First-principles data

crystal & space group & theory & average volume per atom [Å3/atom] & experiment \\
\hline
Ca$_{6}$Sn$_{2}$ON & Fm$\bar{3}$m, cubic & r2SCAN & 22.8 & - \\
HgCd$_{2}$Cl$_{6}$ & C2/m, monoclinic & r2SCAN+D4 & 25.4 & - \\
LiCuTe & P6$_{3}$mc, hexagonal & r2SCAN+rVV10 & 18.5 & - \\
Sr$_{3}$H$_{2}$(BH$_{4}$)$_{2}$F$_{2}$ & P$\bar{1}$, triclinic & r2SCANh & 10.9 & - \\
B19 WIr & - & PBE & 15.2 & volume 14.78 Å³/atom (diffraction) \\
Pt$_{3}$Cu & Cmmm, orthorhombic & r2SCAN & 14.5 & - \\
NiRh$_{2}$Ir & P4mm, tetragonal & r2SCAN & 13.1 & - \\
YCuOSe & P4/nmm & r2SCAN+rVV10 & 16.1 & - \\
Li$_{3}$SrAlS$_{4}$ & P2$_{1}$/m, monoclinic & r2SCAN+rVV10 & 21.3 & - \\
ThAu2Pb & Fm-3m & PBE & 24.2 & - \\
Zn(BF$_{4}$)F & C2/c, monoclinic & r2SCAN & 12.5 & - \\
HfIrSn & P$\bar{6}$2m, hexagonal & r2SCAN & 19.0 & - \\
Y$_{2}$IrAu$_{2}$ & I4/mmm, tetragonal & r2SCAN+rVV10 & 20.2 & - \\
Si(NH2)N & Pca21 & r2SCAN+rVV10 & 8.8 & - \\
CeRh$_{2}$In & Fm$\bar{3}$m, cubic & PBE & 19.2 & - \\
potassium hypomanganate & I$\bar{4}$2m, tetragonal & r2SCAN+U & 18.3 & - \\
CaGaSi & I4$_{1}$md, tetragonal & r2SCAN & 21.1 & - \\
LuSeF & Cmcm, orthorhombic & r2SCAN+rVV10 & 20.1 & - \\
AcRu$_{2}$C$_{2}$ & Fddd, orthorhombic & r2SCAN & 14.7 & - \\
PbTh3Si4O16 & P1 & r2SCAN+rVV10 & 12.1 & - \\
LaIrGe & P4/nmm, tetragonal & r2SCAN & 22.2 & - \\
Ra2WO5 & Pnma & r2SCAN & 16.3 & - \\
Lu$_{2}$OCl$_{4}$ & P4$_{2}$/nnm, tetragonal & r2SCAN & 23.1 & - \\
Co$_{4}$Zn$_{3}$Ge$_{3}$ & P$\bar{3}$m1, trigonal & r2SCAN & 13.3 & - \\
sodium tetrathiostannate & P$\bar{4}$2$_{1}$c, tetragonal & r2SCAN+rVV10 & 23.2 & - \\
DyScS$_{3}$ & Pnma, orthorhombic & r2SCAN & 21.2 & - \\
CaPoO$_{3}$ & Pnma, orthorhombic & r2SCAN & 14.7 & - \\
MnOBr & Pmmn, orthorhombic & r2SCAN+rVV10 & 17.7 & - \\
NaCl-type lanthanum monoxide & - & r2SCAN & 17.1 & - \\
KYNi$_{4}$Ge$_{4}$ & P4/mmm, tetragonal & r2SCAN & 17.3 & - \\
CdPbSb2P12 & Pnma & r2SCAN & 24.4 & - \\
CaNbN2 & R-3m & PBE & 12.2 & - \\